| formula | symmetry | case | functional | remark | result | experiment |
|---|---|---|---|---|---|---|
| NaCuTiN2 | No. 115 | - | DFT-PBEsol | - | calculated energy band gap 1.11 eV | - |
| cubic perovskite strontium hafnate | - | at 9 GPa | GW (G₀W₀@PBE) | - | calculated min. direct gap 5.879 eV | SrHfO3 (Pnma): band gap = 6.1 eV (film, spectroscopic ellipsometry) |
| ZnPbO2 | No. 99 | - | DFT-PBE | doubtful: it includes the strain energy of another functional's geometry | formation enthalpy -1.03 eV/atom | - |
| ZnCd2F2Br4 | No. 123 | - | DFT-PBEsol | - | formation enthalpy -1.25 eV/atom | - |
| NaInTe2 | I4/mcm | - | hybrid DFT (HSE06) | - | calculated energy band gap 1.33 eV | - |
| MoGeSi | No. 107 | +2.4% biaxial strain in the (001) plane | PET-OMat-S (machine-learned potential) | - | mean atomic volume 15.0 Å³/atom | - |
| CoTiF6 | No. 225 | - | DFT (r2SCAN) | not the ground state | density ρ 3.172 g cm⁻³; ⟨dNN⟩ 1.889 Å; a 7.732 Å; Ti-site bond length averaged over the 6 nearest neighbours 1.874 Å | - |
| ordered AlSe0.25S0.75 | No. 156 | - | optB88-vdW | - | hole conductivity effective mass (directional harmonic mean) 0.556 mₑ | - |
| AuFeTe2 | No. 8 | +4.5% uniaxial strain along [100] | DFT-PBEsol | - | magnetic moment per atom 0.00 μB per atom | - |
| gallium arsenide | No. 194 | - | rev-vdW-DF2 | doubtful | mean density of states in a window of roughly ±0.2 eV centred on EF 0.183 states/eV per atom | - |
| ordered InP0.2As0.8 | No. 82 | -1% biaxial strain in the (001) plane | DFT-PBEsol | - | (001) out-of-plane strain 1.119 % | - |
| CuPdSn | No. 139 | - | DFT-PBE | - | formation enthalpy -0.26 eV/atom | - |